Q: What does DFT-HSE06 give for PtNb2 (space group No. 140) (+0.8% biaxial strain in the (001) plane) (remark: without LO-TO splitting)?
A: The maximum zone-center phonon frequency (no LO-TO splitting) is 276 cm-1.

Q: What does r2SCAN+rVV10 give for Cd2Fr2BrCl5 (space group No. 38)?
A: The electron band mass is 0.37 m₀.

Task: estimate the DFT-r2SCAN result for LiRbTeBr6 (space group No. 149) (on the lattice of RbLiTeCl6) (remark: without LO-TO splitting).
Answer: maximum zone-center phonon frequency (no LO-TO splitting) 311 cm-1

Q: What does DFT-PBEsol give for Bi2OS2 (space group Ibam)?
A: The lowest zone-centre optic mode frequency (negative when imaginary) is -31.84 cm-1, the mean electronic dielectric constant ε_∞ is 14.98 and the n_avg (long-wavelength limit, mean over directions) is 3.871.

Task: estimate the DFT-HSE06 result for AlAsO4 (space group No. 227).
Answer: cell volume per atom 10.4 A^3/atom
Experimentally, AlAsO4 (P3121) has a volume of 13.68 Å³/atom (diffraction).

Q: What does DFT-PBEsol give for PtRhTi (space group No. 194)?
A: The in-plane ρ_0 × λ (⊥ c) is 19.98 10⁻¹⁶ Ω m², the c-axis resistivity scaling figure of merit (ρ_0λ) is 8.449 10⁻¹⁶ Ω m², the Poisson's ratio (Hill) is 0.364, the longitudinal sound speed in the polycrystalline material is 5.046 km/s, the isotropic aggregate V_S is 2.334 km/s and the Debye characteristic temperature from elastic data is 321.0 K.

Task: estimate the HSE06+D3 result for SnHfS4 (space group No. 156) (+4.5% uniaxial strain along [1-100], other dimensions held) (remark: without LO-TO splitting).
Answer: maximum zone-center phonon frequency (no LO-TO splitting) 354 cm-1

Q: What does DFT-PBEsol give for GaKO2 (space group No. 33)?
A: The low-frequency dielectric constant is 8.4.

Task: estimate the DFT-HSE06 result for SnPd2Au (space group No. 119).
Answer: density of electronic states g(E) within roughly 0.2 eV on either side of the Fermi level 0.325 states/eV per atom and average v_F 9.260 10⁵ m/s

Q: What does PET-OMat-S (machine-learned potential) give for ZnPrLaCa (space group No. 139)?
A: The E_form is -0.12 eV atom⁻¹.

Q: What does MACE-MPA-0 (machine-learned potential) give for BiSnIn2Cu (space group No. 156)?
A: The elastic modulus C44 is 18.72 GPa, the Poisson's ratio (Hill) is 0.372, the longitudinal sound speed in the polycrystalline material is 2.716 km/s, the isotropic aggregate V_S is 1.226 km/s and the Debye characteristic temperature from elastic data is 137.8 K.

Task: estimate the rev-vdW-DF2 result for Bi2O2BrI (space group P4mm).
Answer: lowest zone-centre optic mode frequency (negative when imaginary) 54.74 cm-1, isotropic average of the lattice thermal conductivity tensor at 300 K 2.866 W m⁻¹ K⁻¹, lattice thermal conductivity κ_⊥ (normal to c) at 300 K 3.998 W m⁻¹ K⁻¹, lattice thermal conductivity in the c direction at 300 K 0.602 W m⁻¹ K⁻¹ and isotopically pure lattice thermal conductivity κ_pure at 300 K, averaged over x, y and z 2.872 W m⁻¹ K⁻¹

Q: What does DFT-r2SCAN give for Hg5S2Se3 (space group No. 44)?
A: The ρ is 7.710 g/cm^3, the average distance from each atom to its closest neighbor is 2.592 Å, the lattice constant a is 4.298 Å, the unit-cell parameter b is 21.51 Å, the cell length c is 6.077 Å and the mean distance d_avg of the 4 nearest atoms from the Hg site is 2.634 Å.

Task: estimate the TM result for Mn4ZrHf (space group No. 216) (-1% uniaxial strain along [110]).
Answer: magnetic moment per atom 0.50 Bohr magnetons per atom

Task: estimate the DFT-PBEsol result for Nb4CP2N (space group P-3m1).
Answer: lowest zone-centre optic mode frequency (negative when imaginary) 114.3 cm-1, phonon contribution to the basal-plane electrical resistivity at 300 K 36.62 uOhm cm, c-axis ρ_e-ph at 300 K 42.33 uOhm cm, electron-phonon coupling constant λ 0.973 and electronic mean free path ℓ at 300 K 3.239 nm

Task: estimate the DFT-PBEsol result for Cu2ZnIn2Se4S (space group Cm).
Answer: E_form -0.47 eV atom⁻¹